First-principles data

Calculations on SrAgSb (#194) with PBE yield a net magnetization of 0.00 μB/atom.
With PBE, we obtain for VSO3 (Pnma) a heat of formation of -1.31 eV atom⁻¹.
With r2SCAN, we obtain for CoZn (#123) a net magnetization of 0.69 μB/atom.
With r²SCAN+rVV10, we obtain for CrSbTe (#31) a heat of formation of -0.25 eV atom⁻¹.
With r2SCAN, we obtain for SrNiPd4Sb3 (#63) a cell volume per atom of 20.5 Å³ per atom.
Calculations on LiIrSiO4 (#74) with r2SCAN yield a heat of formation of -1.97 eV atom⁻¹.
Calculations on SbN (antimony mononitride) (#62) with r²SCAN+rVV10 yield a net magnetization of 0.00 μB/atom.
Calculations on Ru2SiAs (P21/m) with r2SCAN yield a ρ of 8.92 g/cm³, an E_hull (compound itself excluded from the hull) of 42 meV/atom, an atomisation energy per atom of 5.49 eV atom⁻¹ and a DOS at E_F of 0.31 per eV per atom.
Calculations on (C4H6ON3)(HSO4) (#9) with r²SCAN+D4 yield a heat of formation of -0.66 eV atom⁻¹.
Calculations on Rb5Au4O8F (Pmmm) with r2SCAN yield a calculated bandgap energy of 1.57 eV.
With r2SCAN, we obtain for Sc2Ni3Be7 (#191) a G-modulus of 93 GPa and a Young's modulus of 226 GPa.
With HSE06, we obtain for HfAs2O7 (R-3) a net magnetization of 0.00 μB/atom.
Calculations on Li2SnBr6 (#148) with DD-r²SCANH with spin-orbit coupling yield a calculated bandgap energy of 4.13 eV.
Calculations on KNaTe (Pnma) with r²SCAN+rVV10 yield a cell volume per atom of 33.2 Å³ per atom. As measured, it has a volume of 33.78 Å³/atom (diffraction).
With PBE, we obtain for Tm5Ag12In3 (R-3m) (remark: 4f levels left out) a calculated bandgap energy of 0.00 eV.
Calculations on TiVNi2Ga2 (P63/mmc) with r2SCAN yield a heat of formation of -0.42 eV atom⁻¹.
With r²SCAN+U+rVV10 fit to orders, we obtain for KNiCl3 (I4/mcm) a magnon bandwidth from energy mapping of 116 meV, a Weiss temperature θ from a fit to spin-configuration energies of -510 K and a spin-wave velocity (total-energy mapping) of 52.9 km/s.
With r2SCAN, we obtain for Ti2O(PO4)2 (#139) a heat of formation of -2.81 eV atom⁻¹.
With r2SCAN, we obtain for Ti8Co16Ga7C2 (#139) a cell volume per atom of 11.8 Å³ per atom.
With HSE06, we obtain for FrCaI3 (P63/mmc) a calculated bandgap energy of 4.56 eV.
Calculations on NaFeCr2O8 (#12) with PBE yield a ρ of 3.03 g/cm³, an E_hull (compound itself excluded from the hull) of -25 meV/atom and an atomisation energy per atom of 4.99 eV atom⁻¹.
Calculations on CaAgAuAl2 (#129) with r2SCAN yield a bulk modulus K of 81 GPa.
Calculations on Cs3LaBr6 (#14) with r2SCAN yield a heat of formation of -2.16 eV atom⁻¹.
With r²SCAN+U, we obtain for PbFeF6 (#148) a cell volume per atom of 15.1 Å³ per atom.